DFT results

InPO4 (Cmmm); PBEsol0; theoretical band gap: 3.68 eV; vs experiment: InPO4 (Cmcm): band gap = 3.8 eV
CrN (chromium nitride) (I4/mmm, No. 139), strained +1.5% in shear between [110] and [001]; r2SCAN; magnetic moment: 0.00 μB per atom
Cu2ZnSnS4 (CZTS) (I-42m, No. 121); r2SCAN; volume: 19.8 Å³ per atom; vs experiment: Cu2ZnSnS4 (I-4): volume = 20.02 Å³/atom (293 K, diffraction)
SnPtS4 (P-3m1), +1.5% biaxial strain in the (0001) plane; PBE+D3(BJ); hole mass (harmonic mean over directions): 1.034 m_e; energy relative to the unstrained cell: 4.722 meV/atom; mean in-plane stress, positive in tension: 2.534 GPa
GaAl2Sb3 (I-4m2, No. 119); LDA; bulk modulus: 56 GPa
Pb3C2Ge (I-4m2, No. 119); PBE; density of states within about 0.2 eV of the Fermi level: 0.249 states/eV per atom
B1 lanthanum monotelluride; PBE; elastic constant C44: 8.43 GPa; Poisson's ratio (Hill average): 0.327
TaCr5N6 (P-6m2, No. 187), pressurized to 6 GPa; PET-OMAD-S (machine-learned potential); volume: 8.2 Å³ per atom
2H-SiC (P63mc), started as wurtzite; PBEsol; theoretical smallest direct gap: 3.848 eV; vs experiment: SiC (cubic, F-43m): smallest direct gap = 6.0 eV (300 K)
Mo2Ru3 (P-3m1); PBEsol; volume: 14.2 Å³ per atom
AgZn3 (P-6m2, No. 187), +3.6% equibiaxial strain in (0001); PBE+D4; volume: 15.7 Å³ per atom
YTiSi (P4/nmm, No. 129); r2SCAN (remark: doubtful: the cells may be in different spin or electronic states, so their differences needn't come from the stated change); volume: 20.7 Å³ per atom
Al4GeO8 (C2/m, No. 12); MACE-MPA-0 (machine-learned potential); volume: 10.2 Å³ per atom
ZrSi2O6 (C222, No. 21), fixed GeSi2O6 cell; PBEsol; mean distance to the nearest neighbour: 1.630 Å; mean distance from the Zr site to its 4 nearest neighbours: 1.930 Å
TeMoO6 (P4mm, No. 99); SevenNet-l3i5 (machine-learned potential); volume: 14.3 Å³ per atom
Hg3Zn5Se8 (P3m1, No. 156); Stillinger-Weber (force field) (remark: without LO-TO splitting); highest zone-center phonon: 326 cm⁻¹